Simulation summary

CdZnSe$_2$ (cadmium zinc selenide) (P-4m2) by DD-r2SCANH with spin-orbit coupling → computed band gap E$_g$ 2.03 eV [measured: CdZnSe2 (alloy, F-43m): band gap 2.1 eV (experimental value quoted from Adachi's 2009 compilation)]
AgSn$_2$Sb$_3$ (silver tin antimonide) (Cc) by r2SCAN+rVV10 → mean atomic volume 33.6 Å3/atom
AgPbSbS$_3$ (P2$_1$/c), neutral sulfur vacancy (VS), S-rich regime by DFT (r2SCAN) → formation enthalpy 1.53 eV
Cu3WO6 (Pa-3), (100) surface by DFT (r2SCAN) → surface energy γ 0.60 J/m^2
MgZnS$_2$ (magnesium zinc sulfide) (P-4m2) by a hybrid's calculation of manganese's light (HSE06 ΔSCF on r2SCAN+U's structure, scaled to measurement) → Mn²⁺ emission energy 2.181 eV
LiNb8O10 (I41/amd) by DFT (r2SCAN) → bulk modulus B 172 GPa
RaPtSi$_3$ (radium platinum silicide) (I4mm) by DFT (r2SCAN) → mean atomic volume 20.8 Å3/atom
As$_2$Te$_2$S (R-3m) by derived from HSE06, and from the study of doping limits (r2SCAN+rVV10, against HSE06's band edges) → Fermi energy range ΔE$_F$ between the two doping limits 0.38 eV
MgMnTi2O6 (R3) by r2SCAN+U → rigidity modulus 83 GPa, Young's modulus (Y) 215 GPa
intermetallic LiSr$_2$Ga$_7$(112) surface (P-4m2) by DFT (r2SCAN) (remark: on (112), next to Ga, Li and Sr) → H$_2$ dissociated-state energy with the fragments next to each other (r2SCAN meta-GGA) -0.81 eV
B1 CaS by DFT (r2SCAN) → heat of formation -2.46 eV atom⁻¹ [measured: formation enthalpy -480 kJ/mol (298 K)]
orthorhombic CaVO3 (Pnma) by r2SCAN+U → computed bandgap of the Li-filled structure 1.30 eV